Calculated properties

NaTlTe2 in P-6m2 by r2SCAN+rVV10 → mean Bader basin volume (Na) 10.5 Å³, mean Bader basin volume (Tl) 34.0 Å³, mean Bader basin volume (Te) 47.7 Å³
Ra3SrSe4 in Cmmm by r2SCAN + spin-orbit coupling → valence spin splitting 0.00 meV, valence spin splitting coefficient α 0.00 eV Å, conduction spin splitting 0.00 meV, conduction spin splitting coefficient α 0.00 eV Å
NaLi$_3$Fe$_2$Ti$_2$(PO$_4$)$_6$ in No. 146 by r2SCAN+U → formation energy -2.59 eV per atom
Y2CoNi3Si4 in P-4m2 by r2SCAN meta-GGA → mean Bader basin volume (Y) 14.1 Å³, mean Bader basin volume (Co) 14.0 Å³, mean Bader basin volume (Ni) 14.9 Å³, mean Bader basin volume (Si) 14.9 Å³
Sr$_2$BiAlO$_6$ in No. 225 by r2SCAN meta-GGA → distance to the next valence band 0.00 eV
Hf$_3$Cr$_2$Ga$_6$ in No. 59 by r2SCAN meta-GGA → mean Bader basin volume (Hf) 15.2 Å³, mean Bader basin volume (Cr) 13.4 Å³, mean Bader basin volume (Ga) 18.5 Å³
Na$_2$CuBr$_4$ in No. 12 by r2SCAN+rVV10 → hole mass (along b) 2.8 m_e, hole mass (at 5° from a) 3.7 m_e, hole mass (at 5° from the normal to the ab plane) 12 m_e
CsCoVF$_6$ in No. 2 by r2SCAN+U → energy above hull 0.0 meV/atom, density 4.14 g/cm³
FrAl(NH2)4 in P4/n by HSE06 hybrid DFT → calculated least direct gap 4.69 eV, calculated band gap with spin-orbit coupling 4.61 eV, calculated least direct gap with spin-orbit coupling 4.70 eV
double perovskite Sr$_2$YOsO$_6$ by r2SCAN meta-GGA → shear modulus 72.8 GPa, Young's modulus 189 GPa, Poisson ratio 0.29, density 6.63 g/cm³, hydrostatic bulk modulus 153 GPa, universal anisotropy index 0.37
ZnSnVF6 in P-31c by r2SCAN+U → electron mass (in the ab plane) 0.68 m_e, electron mass (along c) 0.58 m_e
La$_3$(BO$_3$)S$_3$ in No. 2 by r2SCAN shifted to the HSE06 gap → refractive index at 589 nm (at 25° from c) 2.34, refractive index at 589 nm (at 27° from a) 2.38, refractive index at 589 nm (at 17° from b) 2.41
Na$_2$UTiSe$_4$ in No. 10 by HSE06 hybrid DFT → calculated band gap 1.12 eV
RhRuSe$_4$ in No. 14 by r2SCAN meta-GGA → volume 18.1 Å³ per atom
TiTaMn in No. 74 by r2SCAN meta-GGA → states at Fermi level with spin-orbit coupling 0.56 per eV per atom, cohesive energy with spin-orbit coupling 5.10 eV/atom
maricite-type sodium manganese phosphate by r2SCAN+U → mean Bader charge (Na) 0.89 e, mean Bader charge (Mn) 1.60 e, mean Bader charge (P) 3.86 e, mean Bader charge (O) -1.59 e
Ba$_5$AgAu in No. 11 by r2SCAN meta-GGA → formation energy -0.29 eV per atom
Zr$_3$Fe$_2$Zn$_3$ in No. 189 by r2SCAN meta-GGA → interband ε2 (3 eV) 13, interband ε2 (5 eV) 7.7
PtAlSn in No. 216 by r2SCAN meta-GGA → unscreened plasma energy of free electrons 7.21 eV, lowest plasmon 15.62 eV, plasmonic quality −ε1/ε2 at 633 nm 0.62, sunlight absorbed by an opaque piece 35 %, daylight through a 10 nm film 59 %, mean interband ε2 from 800 to 2500 nm 8.9
K$_3$Pb$_2$NpS$_6$ in No. 12 by r2SCAN+rVV10 → electron mass (along a) 5.8 m_e, electron mass (along b) 26 m_e, electron mass (normal to the ab plane) 32 m_e
LaPdAu$_4$ in No. 187 by r2SCAN meta-GGA → mean Bader charge (La) 1.76 e, mean Bader charge (Pd) -0.29 e, mean Bader charge (Au) -0.37 e
strontium sulfate in No. 63 by r2SCAN meta-GGA → quadrupole coupling size (S) 0.580 MHz, highest NQR line (S) 0.290 MHz; vs measured: SrSO4 (Pnma): quadrupole coupling = 1.31 MHz (for S, for ³³S, by solid-state NMR)
FeCo$_{14}$Ni in No. 38 by r2SCAN meta-GGA → formation energy 0.01 eV per atom
Pr$_3$OsO$_7$ in No. 63 by HSE06 hybrid DFT (remark: 4f levels left out) → calculated band gap 2.45 eV